Calculations on ordered Mg0.5Cd0.5S0.5Se0.5 in P3m1 (under biaxial strain of -0.5% in the (0001) plane) with DFT-PBEsol yield a volume per atom of 25.2 Å³ per atom.
With DFT-HSE06, we obtain for In3AlAs4 in R3m (+1.6% uniaxial strain along [11-20]) a volume per atom of 27.2 Å³ per atom.
With DFT-PBEsol, we obtain for alpha-silver aluminum oxide (under biaxial strain of +0.5% in the (0001) plane) a volume per atom of 11.0 Å³ per atom. Experiment gives unstrained AgAlO2 (P63/mmc) a volume of 11.09 Å³/atom (diffraction).
With r2SCAN+D4, we obtain for ordered Mg0.5Cd0.5F2 in I4_1md a volume per atom of 12.9 Å³ per atom.
Calculations on MnRb2GeS4 in I-42m with Hartree-Fock yield a volume per atom of 29.9 Å³ per atom.
Calculations on Cu2BeGeSe4 in I-42m with DFT-r2SCAN yield a volume per atom of 20.3 Å³ per atom.
With TM, we obtain for NiAs-type CuSn (under biaxial strain of +1.2% in the (10-10) plane) a volume per atom of 18.3 Å³ per atom. In experiments on unstrained CuSn (P63/mmc), the volume is 19.33 Å³/atom (diffraction).
Calculations on ordered Sc0.25Ga0.25Al0.5N in Cmmm (under uniaxial strain of -1.5% in the [100] direction) with TM yield a volume per atom of 9.4 Å³ per atom.
With MACE-MPA-0 (machine-learned potential), we obtain for AlB2-type vanadium diboride in P6/mmm a volume per atom of 7.8 Å³ per atom. Experiment gives it a volume of 7.82 Å³/atom (diffraction).
Calculations on Al4Ti in I4/m with DFT (LDA) yield a volume per atom of 15.5 Å³ per atom.
Calculations on zinc(II) oxide (ZnO) in R3m with PET-OMAD-S (machine-learned potential) yield a volume per atom of 11.8 Å³ per atom. When ZnO (P63mc) is measured, the volume is 11.90 Å³/atom (298 K, diffraction).
With DFT-HSE06, we obtain for GaZnTiAl in Pmmm a volume per atom of 15.0 Å³ per atom.